Computed values

In8Cu7AgS16 (I-4) by r2SCANh -> average volume per atom 21.6 Å³/atom
gadolinium indate (GdInO3) (P63cm) by r2SCAN meta-GGA (remark: the magnetic order is undecided) -> largest atomic magnetic moment 6.87 μ_B, magnetization 0.38 T, lowest energy among non-FM spin configurations, referenced to FM -3 meV per magnetic atom
rutile (titanium dioxide), (110) face by r2SCAN+rVV10 -> ionization energy 7.62 eV; vs measured: ionisation energy = 7.67 eV (single crystal, (110) face, UPS work function plus XPS valence-band edge)
Zn2HgMgS4 (I-42m) by r2SCANh -> net magnetization 0.00 Bohr magnetons per atom
InZnGd (0001) surface (P63/mmc) by r2SCAN meta-GGA -> surface formation energy 1.07 J/m²
Ni7P4 (P-6m2) by r2SCAN meta-GGA -> average volume per atom 11.3 Å³/atom
Zr2Pa (021) surface (Cmcm) by r2SCAN+rVV10 -> surface formation energy 2.10 J/m²
MgNi2 (Fd-3m), (100) surface by r2SCAN+rVV10 -> work function 4.12 eV
orthorhombic lutetium manganite by r2SCAN+U -> E_form -3.00 eV/atom
CaCs4F6 (R-3c) by r2SCAN+rVV10 -> calculated band gap 6.35 eV
AlInCu2Te4 (I-4), Sb replacing Te by r2SCAN+rVV10, against HSE06's band edges -> depth of the defect's deepest level from the nearer band edge 0.19 eV, dopant acceptor level above the VBM 0.19 eV
yttrium pyrogermanate (Y2Ge2O7) (P21/c) by r2SCAN+rVV10 -> E_form -2.84 eV/atom
Nb2B5 (C2/c) by r2SCAN meta-GGA -> calculated band gap 0.00 eV; vs measured: Nb2B5 (hexagonal): band gap = 0 eV (a metal, no gap)
ScLuN2 (R-3m) by r2SCAN meta-GGA -> bulk modulus B 198 GPa
PbSc3C (Pm-3m) by r2SCAN+rVV10 -> calculated band gap 0.00 eV
Ag3MnI6O18 (P-1), face: (0 0 1) by r2SCAN meta-GGA -> minimum surface energy among terminations of the (001) plane 0.27 J/m²
ordered Ga0.75Al0.25P (P-43m), vanadium replacing Al by the study of a defect (r2SCAN, against HSE06's band edges) -> defect formation energy E_f (EF at midgap, most favorable chemical potentials) 1.52 eV
VSc3O6 (R-3) by r2SCAN+rVV10 (remark: the magnetic order is undecided) -> net magnetization 0.20 Bohr magnetons per atom
CuAsTe (Pnma), (201) surface by r2SCAN meta-GGA -> work function 4.71 eV
Ga3AuMg3 (11-4) surface (C2/m) by r2SCAN meta-GGA -> surface formation energy 0.75 J/m²
Ni3RuSi4 (Pm) by r2SCAN meta-GGA -> E_form -0.52 eV/atom
NbHf4N5 (I4/m) by r2SCAN meta-GGA -> average volume per atom 11.4 Å³/atom
Sr3Zr4GeAs8O32 (Cm) by r2SCANh -> net magnetization 0.00 Bohr magnetons per atom
Ta3C2 (0001) surface (P-3m1) by r2SCAN meta-GGA -> surface formation energy 2.58 J/m²